Calculated properties

When Co1 H6 Na1 Zn1 [P312] is calculated with DFT-PBEsol, the density is 3.140 g/cm³, the mean distance to the nearest neighbour is 1.639 Å, the lattice constant a is 4.376 Å, the lattice constant c is 4.890 Å and the mean distance from the Na site to its 6 nearest neighbours is 2.219 Å.
When CH7N7O4 [Pc] (4.5 GPa) is calculated with r2SCAN+D3(BJ)-ATM, the volume is 7.7 Å³/atom. In experiments on CH7N7O4 (Pc) at ambient pressure, the volume is 9.59 Å³/atom (293 K, diffraction).
We ran PET-OMat-S (machine-learned potential) on lithium orthotantalate [Pmn2_1] and found that its volume is 11.6 Å³/atom. Experimentally, Li3TaO4 (C2/c) has a volume of 9.43 Å³/atom (293 K, diffraction).
When Ag2 Se3 Ti1 [Cmc2_1] is calculated with DFT-PBEsol, the volume is 23.5 Å³/atom.
When Ga2AlP3 [Cm] (Cm order with 50% unlike pairs) is calculated with DFT-PBEsol, the formation energy is -0.45 eV/atom.
When As5 Ga1 In4 [I-4] (in the unit cell of In4GaP5) is calculated with HISS, the calculated band gap is 1.67 eV. Experiment gives In0.8Ga0.2As (alloy, zinc blende, F-43m) a band gap of 0.55 eV (film, 77 K, photoluminescence).
We ran HISS+SOC on a 2D slab of Hf4 Se10 Zr1 (in-plane strain: +3%, biaxial) and found that its ionization potential is 6.60 eV.
We ran PBEsol+DMFT on Ir3 O8 Ru1 [Immm] (+3% [100] uniaxial strain) and found that its largest lasting moment of a d shell in the paramagnet is 0.324 μB, its largest instantaneous moment of a d shell is 1.439 μB and its mass enhancement of the quasiparticles is 1.132.
We ran PET-OMAD-S (machine-learned potential) on BiSbTe2Se2 [Cm] (remark: doubtful: it relaxed to a cell whose proportions differ from the given one's by over 8%) and found that its volume is 28.9 Å³/atom.
We ran AM05+U on Bi2 Cl1 Gd1 O4 [P4/mmm] ((001)-plane biaxial strain: -1%) and found that its magnetic moment is 0.88 μB/atom.
We ran PET-OMat-S (machine-learned potential) on As6 Fe1 Pt1 [C2/m] and found that its formation energy is -0.30 eV/atom.
We ran rSCAN on CoNiSi2 [P21] (+3.6% shear strain between [010] and [001]) and found that its density of states within about 0.2 eV of the Fermi level is 0.390 states/eV per atom.
When Co2NiIr2Al5 [P1] (Cm order) is calculated with DFT-r2SCAN, the volume is 12.5 Å³/atom.
We ran r2SCAN+rVV10 on carbon dioxide [Fm-3m] and found that its density is 3.320 g/cm³, its mean distance to the nearest neighbour is 1.926 Å, its lattice constant a is 4.449 Å and its shortest distance from C to another atom is 1.926 Å. In experiments on CO2 (solid, Pa-3), the density is 1.562 g/cm³ (194.65 K, dry ice).
We ran GLLB-SC on 1T-platinum disulfide (+3% biaxial (10-10) strain at constant perpendicular cell length) and found that its electron effective mass is 0.34 m_e.
When Pd3Co [P63/mmc] is calculated with rMS-RPBEl, the magnetic moment is 0.80 μB/atom. In the lab, Pd3Co (phase not stated) shows a saturation moment per atom of 0.85 μB (extrapolated to 0 K and infinite field, magnetic induction).
We ran DFT-r2SCAN on Co2 Cu1 O4 Pt1 [P2/c] (2 GPa) and found that its longest distance from Cu to its first shell of neighbours is 1.918 Å and its change in volume is -0.896 %.
When MnNi7 [R-3m] is calculated with DFT-PBEsol, the bulk modulus is 215 GPa.
We ran DFT-r2SCAN on Ga2 P1 Sb1 [P3m1] (P3m1-ordered, unlike-pair fraction 38%) and found that its formation energy is -0.28 eV/atom.
We ran HSE12 on Fr3CuAg2Bi2 [C2/m] (C2/m order with 33% unlike pairs) and found that its calculated band gap is 1.63 eV.
When Mo3Mg [Pm-3n] is calculated with DFT-HSE06, the calculated band gap is 0.00 eV.
We ran DFT-HSE06 on Al1 B2 N3 [P6_3mc] and found that its onset of strong absorption (10 per μm) is 6.981 eV, its reflectance at 589 nm is 12.36 %, its refractive index at 589 nm is 2.085, its extinction coefficient at 589 nm is 0.000, its refractive index at 193 nm is 2.493 and its extinction coefficient at 193 nm is 0.000.
We ran DFT-PBEsol on Au1 Co1 Na2 O4 [Pm] (4 GPa) and found that its volume is 12.6 Å³/atom.
We ran PET-MAD-S 1.6 (machine-learned potential) on copper(II) sulfide [C2/c] and found that its volume is 16.3 Å³/atom. Experimentally, CuS (P63/mmc) has a volume of 17.01 Å³/atom (diffraction).
We ran rVV10 on Ba2 Pb1 Te3 [P-3m1] and found that its calculated smallest direct gap is 1.570 eV.
We ran DFT-r2SCAN on C3 Nb2 Ti2 [C2/m] and found that its density is 6.247 g/cm³, its mean distance to the nearest neighbour is 2.131 Å, its lattice constant a is 10.20 Å, its lattice constant b is 3.118 Å, its lattice constant c is 5.386 Å and its β of the conventional cell is 99.57 °.
When Nb1 Pt10 Ti1 [C2/m] is calculated with BEEF-vdW (remark: doubtful: it includes the strain energy of another functional's geometry), the formation energy is -0.51 eV/atom.
When CeIrCoSi2 [I-4m2] is calculated with DFT-PBEsol, the formation energy is -0.92 eV/atom.
We ran DFT-r2SCAN on Sr3MgFe2O9 [P3m1] and found that its formation energy is -2.37 eV/atom.
When K1 Te6 U2 [Immm] is calculated with PBEsol+SOC, the density of states within about 0.2 eV of the Fermi level is 1.433 states/eV per atom, the largest spin moment on one atom is 1.558 μB and the largest orbital moment on one atom, in size is 2.291 μB.
We ran r2SCAN+rVV10 on carbon disulfide [Cmce] (1 GPa) and found that its volume is 22.8 Å³/atom.
When GaSbO4 [C2/m] is calculated with DFT-r2SCAN, the lattice constant a is 12.42 Å, the lattice constant b is 3.869 Å, the lattice constant c is 6.507 Å, the density is 5.682 g/cm³, the mean distance to the nearest neighbour is 1.903 Å and the β of the conventional cell is 107.2 °. As measured, GaSbO4 (tetragonal, P42/mnm) has a density of 6.57 g/cm³ (powder, from lattice parameters, X-ray density).